Computed values

We ran DFT-PBEsol on the point defect $\mathrm{Br_{S}}$ in a sheet of WSSe (sublattice concentration 1/12) (remark: doubtful) and found that its WF is 3.98 eV.
We ran DFT-PBEsol on SiSn(10$\bar{1}$0) (P6$_{3}$mc) (hydrogen-terminated film, 3.7 Å thick) and found that its conduction band minimum below the vacuum level is 3.45 eV.
We ran PET-OMat-S (machine-learned potential) on AlCo$_{3}$ (Pm$\bar{3}$m) and found that its elastic-constant Debye temperature T$_{D}$ is 360.5 K.
We ran DFT-HSE06 on the (11-20) surface of Pb2SSe (R-3m) (4.3 Å film) and found that its calculated lowest direct bandgap is 2.470 eV. In experiments on bulk PbS0.5Se0.5 (alloy, Fm-3m), the band gap is 0.33 eV (300 K).
We ran WC on the (100) facet of Li$_{2}$GeO$_{3}$ (lithium metagermanate) (Cmc2$_{1}$) (t$_{film}$ = 4.8 Å) and found that its conduction band minimum below the vacuum level is 2.14 eV.
We ran HSE06@PBE on a sheet of InGaSSe (P3m1) (2 layers) (remark: doubtful) and found that its E$_{vac}$ − E$_{VBM}$ is 6.59 eV.
When the neutral point defect $\mathrm{Te_{i}}$ in ZnCdTe$_{2}$ (I$\bar{4}$2d) (periodic cell with 32 atoms) is calculated with HSE06@PBE, the calculated largest E$_{g}$ near the Fermi energy is 1.781 eV and the calculated energy gap between occupied and unoccupied states is 1.781 eV.
When the point defect $\mathrm{Zn_{In}}$ in Cu$_{3}$In$_{2}$AlO$_{6}$ (C2/m) (sublattice concentration 1/6) is calculated with DFT-PBEsol, the largest local spin magnetic moment μ$_{spin}$ is 0.102 Bohr magnetons.
When β-InGaO$_{3}$(100) (t$_{film}$ = 12.9 Å) is calculated with DFT-PBE, the conduction band minimum below the vacuum level is 5.06 eV.
We ran DFT-PBE on WGeSi(100) (I4mm) (t$_{film}$ = 8.2 Å) and found that its average nearest-neighbor distance ⟨d$_{NN}$⟩ is 2.598 angstrom, its geometric slab thickness excluding atomic radii is 6.779 angstrom and its shortest interatomic distance d$_{min}$ is 2.521 angstrom.
We ran DFT-r2SCAN on the point defect $\mathrm{Nb_{Ti}}$ (site 3 of 3) in ZrTi$_{3}$O$_{8}$ (Pm) (sublattice concentration 1/6) (remark: doubtful: the moment doesn't fit the electron count, so bands are partly filled on this k-mesh) and found that its calculated largest E$_{g}$ near the Fermi energy is 3.138 eV and its calculated energy gap between occupied and unoccupied states is 0.000 eV.
We ran BLYP on CoCu$_{2}$ (Fm$\bar{3}$m) and found that its N(E) within ~0.4 eV of E$_{F}$ is 1.278 states/eV per atom, its DOS spin polarization near E$_{F}$ is -71.96 % and its largest local spin magnetic moment μ$_{spin}$ is 1.472 Bohr magnetons.
We ran DFT-PBEsol on the (11-20) surface of millerite (NiS) (R3m) (18.8 Å film) and found that its N(E) within ~0.2 eV of E$_{F}$ is 0.443 states/eV per atom.
We ran DFT-r2SCAN on Sn$_{3}$PtTe$_{8}$(10$\bar{1}$0) (P$\bar{3}$m1) (t$_{film}$ = 11.1 Å) and found that its WF is 5.04 eV.
When the (010) surface of TiSnO4 (Cmmm) (13.3 Å film) is calculated with DFT-r2SCAN, the calculated band gap is 2.32 eV.
We ran DFT-PBEsol on Be (beryllium) (P6$_{3}$/mmc) and found that its N(E) within ~0.2 eV of E$_{F}$ is 0.068 states/eV per atom.
When TiAu$_{2}$(100) (I4/mmm) (t$_{film}$ = 8.5 Å) is calculated with DFT-PBEsol, the N(E) within ~0.2 eV of E$_{F}$ is 0.862 states/eV per atom, the DOS spin polarization near E$_{F}$ is 35.39 % and the largest local spin magnetic moment μ$_{spin}$ is 0.928 Bohr magnetons.
We ran PW91 on ZrHfTi$_{2}$O$_{8}$ (Pm) (remark: doubtful: it includes the strain energy of another functional's geometry) and found that its mixing enthalpy with respect to Pm ZrTi$_{3}$O$_{8}$ and Pm ZrHf$_{3}$O$_{8}$ is 4.923 meV/atom.
We ran DFT (LDA) on PtPdSi$_{2}$(100) (Pmn2$_{1}$) (t$_{film}$ = 7.1 Å) and found that its WF is 5.04 eV.
When the (11-20) surface of MgZnO2 (P3m1) (4.9 Å film) is calculated with DFT-PBE, the conduction band minimum below the vacuum level is 3.48 eV.
We ran DFT-PBEsol on the neutral point defect $\mathrm{V_{Si}}$ (site 2 of 4) in Si$_{2}$CGe (P3m1) (periodic cell with 32 atoms) and found that its displacement d$_{max}$ of the most displaced host atom is 0.512 angstrom.
We ran r2SCAN+rVV10 on CsTl$_{3}$Sn$_{2}$Cl$_{12}$ (P$\bar{4}$m2) and found that its E$_{form}$ is -1.45 eV atom⁻¹.
When Ga substituting for Sn (site 2 of 3) in Sn3Si7 (R3m) (1 in 12) is calculated with DFT-PBEsol, the calculated energy gap between occupied and unoccupied states is 0.000 eV.
When ZrTiGe$_{2}$Si$_{2}$(110) (F222) (t$_{film}$ = 4.4 Å) is calculated with DFT-r2SCAN, the surface energy γ is 1.20 J/m^2.
We ran HSE06@PBE on monoclinic zirconia(010) (P2$_{1}$/c) (t$_{film}$ = 7.9 Å) and found that its calculated lowest direct bandgap is 3.583 eV. Experimentally, bulk ZrO2 (monoclinic, P21/c) has a smallest direct gap of 5.3 eV (electron energy loss spectroscopy).
When the neutral point defect $\mathrm{V_{P}}$ in InAlPSb (R3m) (periodic cell with 28 atoms) is calculated with WC (remark: doubtful), the total magnetization of the cell is 0.228 Bohr magnetons and the largest local spin magnetic moment μ$_{spin}$ is 0.029 Bohr magnetons.
We ran PW91 on B20 manganese monosilicide(001) (t$_{film}$ = 9.0 Å) (remark: doubtful: it includes the strain energy of another functional's geometry) and found that its surface energy γ is 2.00 J/m^2.
We ran DFT-PBE on the (001) facet of FeGa$_{3}$ (iron trigallide) (P4$_{2}$/mnm) (t$_{film}$ = 6.6 Å) (remark: doubtful) and found that its WF is 4.25 eV.
We ran DFT (LDA) on BaSeS (Cc) and found that its E$_{form}$ is -1.47 eV atom⁻¹.
We ran BLYP on FeCoPt$_{2}$(110) (Pmmm) (t$_{film}$ = 8.7 Å) and found that its N(E) within ~0.2 eV of E$_{F}$ is 0.967 states/eV per atom, its DOS spin polarization near E$_{F}$ is -61.21 % and its largest local spin magnetic moment μ$_{spin}$ is 3.079 Bohr magnetons.
We ran r2SCAN+rVV10 on W$_{2}$MoGe$_{2}$Si$_{4}$(100) (Fmm2) (t$_{film}$ = 9.2 Å) and found that its WF is 4.38 eV.
We ran DFT-PBEsol on the point defect $\mathrm{As_{Si}}$ (next to 2 Si, 4 Ti and 2 Zr) in ZrTi$_{3}$Si$_{8}$ (Amm2) (sublattice concentration 1/24) and found that its energy of substitution is 0.41 eV.